CuMnO₂ (P1̄), -1.5% uniaxial strain along [001] by PBE => lattice parameter a 2.897 Å, lattice parameter b 3.194 Å, unit-cell edge length c 5.840 Å, calculated density 5.290 g/cm3, average nearest-neighbour interatomic distance 1.863 Å, shortest Cu nearest-neighbour distance 1.841 Å; vs measured: CuMnO2 (P-1): a = 2.88 Å (2 K, neutron powder diffraction, on the paper's own axes); unstrained CuMnO2 (crednerite, C2/m): density = 5.49 g/cm³ (calculated from cell)
Gd₂O₂Se (P3̄m1) by PBE => lattice parameter a 3.906 Å, unit-cell edge length c 6.914 Å, calculated density 7.732 g/cm3, average nearest-neighbour interatomic distance 2.461 Å, shortest O nearest-neighbour distance 2.321 Å, maximum first-shell bond length around oxygen 2.330 Å; vs measured: a = 3.873, c = 6.854 Å (diffraction)
Si2CGe (Pmm2) by PBE => lattice parameter a 3.454 Å, lattice parameter b 3.582 Å, unit-cell edge length c 5.113 Å, calculated density 3.696 g/cm3, average nearest-neighbour interatomic distance 2.097 Å
Rb₂NaFeF₆ (Fm3̄m) by PBE => lattice parameter a 8.614 Å, calculated density 3.780 g/cm3, average nearest-neighbour interatomic distance 2.225 Å; vs measured: a = 8.465 Å (cubic elpasolite)
cubic CaHfO₃, at 3 GPa by PBEsol => lattice parameter a 4.040 Å, calculated density 6.712 g/cm3, average nearest-neighbour interatomic distance 2.187 Å, shortest O nearest-neighbour distance 2.020 Å, maximum first-shell bond length around oxygen 2.020 Å, volume change -1.609 %
Ga2AlAs3 (P3m1), +3% biaxial strain in the (0001) plane by PBEsol => lattice parameter a 4.144 Å, unit-cell edge length c 9.702 Å, calculated density 4.502 g/cm3, average nearest-neighbour interatomic distance 2.468 Å, shortest Al nearest-neighbour distance 2.463 Å, maximum first-shell bond length around aluminum 2.508 Å
BiS₂ (C2/m), +1% biaxial strain in the (001) plane by PBE+D3(BJ) => lattice parameter a 15.96 Å, lattice parameter b 4.037 Å, unit-cell edge length c 11.19 Å, calculated density 6.431 g/cm3, average nearest-neighbour interatomic distance 2.464 Å, shortest S nearest-neighbour distance 2.055 Å
Ta₃Nb₃V₂N₈ (P3m1), -0.8% biaxial strain in the (0001) plane by PBEsol => lattice parameter a 2.866 Å, unit-cell edge length c 22.50 Å, calculated density 10.74 g/cm3, average nearest-neighbour interatomic distance 2.158 Å, shortest N nearest-neighbour distance 2.095 Å, maximum first-shell bond length around nitrogen 2.201 Å
NaLaFeTaO₆ (F4̄3m) by PBEsol (remark: doubtful) => lattice parameter a 7.840 Å, average nearest-neighbour interatomic distance 2.120 Å, shortest Na nearest-neighbour distance 2.772 Å, maximum first-shell bond length around sodium 2.772 Å
Mg₂Cd (Cmcm), +1.6% uniaxial strain along [010] by PBE => lattice parameter a 3.247 Å, lattice parameter b 16.23 Å, unit-cell edge length c 5.014 Å, calculated density 4.048 g/cm3, average nearest-neighbour interatomic distance 3.104 Å, shortest Mg nearest-neighbour distance 3.093 Å
K₂TeCl₆ (Fm3̄m), at 1 GPa by PBEsol => lattice parameter a 9.901 Å, calculated density 2.864 g/cm3, average nearest-neighbour interatomic distance 2.747 Å; vs measured: K2TeCl6 (K2PtCl6 type (J1_1), Fm-3m) at ambient pressure: a = 10.16 Å; K2TeCl6 (phase not stated) at ambient pressure: density = 2.645 g/cm³
SiMo4Ge7 (Pm) by r2SCAN => lattice parameter a 6.321 Å, lattice parameter b 3.439 Å, unit-cell edge length c 8.565 Å, calculated density 8.208 g/cm3, average nearest-neighbour interatomic distance 2.580 Å, conventional-cell β 90.15 degrees